DFT (PBE) run on monoclinic intermetallic OsFeNi₆ (space group C2/m) finished: volume = 11 Å³/atom
DFT-LDA run on trigonal CdMn₃Te₄ (cadmium manganese telluride) (space group P3̄m1) (remark: not the ground state) finished: total magnetic moment per atom = 1.5 Bohr magnetons per atom
DFT (PBE) run on 3C-SiC (space group F-43m), +2% uniaxial strain along [001], other dimensions held finished: theoretical bandgap = 1.3 eV [measured: unstrained SiC (3C, zincblende, F-43m): band gap 2.4 eV (298 K)]
GW (G₀W₀@PBE) run on orthorhombic O4 Si1 Sn1 (space group Cmmm) finished: theoretical minimum direct band gap = 3.764 eV
GFN1-xTB (tight binding) run on orthorhombic Sn (space group Imma) (remark: doubtful) finished: volume = 22 Å³/atom [measured: Sn (I41/amd): volume 27.06 Å³/atom (298 K, diffraction)]
DFT-LDA run on rocksalt MgS (space group Fm3̄m) finished: hole effective mass (harmonic mean over directions) = 0.482 m₀
DFT (PBE) run on trigonal InScN₂ (indium scandium nitride) (space group P3m1), P3m1 chemical order, 12% hetero-pairs (remark: doubtful: it includes the strain energy of another functional's geometry) finished: ΔHf = -0.8 eV atom⁻¹
DFT (PBEsol) run on tetragonal Sr₂AlTaO₆ (strontium aluminum tantalum oxide) (space group P4/mmm), biaxial ε∥ = +2%, (001) plane (remark: doubtful) finished: electron effective mass = 0.42 m₀
PET-OMat-S (machine-learned potential) run on rhombohedral Ge1 Ni4 Si3 (space group R3), biaxial ε∥ = -1.2%, (0001) plane finished: E_strained − E_unstrained = 1.887 meV atom⁻¹, avg. in-plane stress (+ = tension) = -2.165 GPa
DFT (PBEsol) run on orthorhombic Br1 Cl1 Na2 (space group Amm2) finished: volume = 26 Å³/atom
DFT (PBEsol) run on orthorhombic O4 Si1 Zr3 (space group Imm2) finished: ΔHf = -2.2 eV atom⁻¹
PET-MAD-S 1.6 (machine-learned potential) run on cubic Y₃InP₄ (yttrium indium phosphide) (space group Pm3̄m) finished: G_Hill = 44.11 GPa, Young's modulus E in the Hill approximation = 111.2 GPa, elastic modulus C11 = 181.2 GPa, elastic modulus C12 = 25.68 GPa, elastic modulus C44 = 29.61 GPa, VRH Poisson's ratio = 0.261
SevenNet-0 (machine-learned potential) run on cubic Ba1 Bi1 Na1 O6 Ti1 (space group F4̄3m) finished: ΔHf = -2.1 eV atom⁻¹
PBEsol+D3(BJ) run on InSbSe2Te (space group R3m), -1% biaxial strain in the (0001) plane finished: E_strained − E_unstrained = 1.495 meV atom⁻¹, avg. in-plane stress (+ = tension) = -0.857 GPa
PET-OMat-S (machine-learned potential) run on trigonal C1 Cr2 Mo2 N3 (space group P3m1), biaxial ε∥ = +1.5%, (101̄0) plane finished: E_strained − E_unstrained = 9.258 meV atom⁻¹, avg. in-plane stress (+ = tension) = 10.16 GPa
rev-vdW-DF2 run on W3MoSe5Te3 (space group P3m1) finished: theoretical minimum direct band gap = 0.638 eV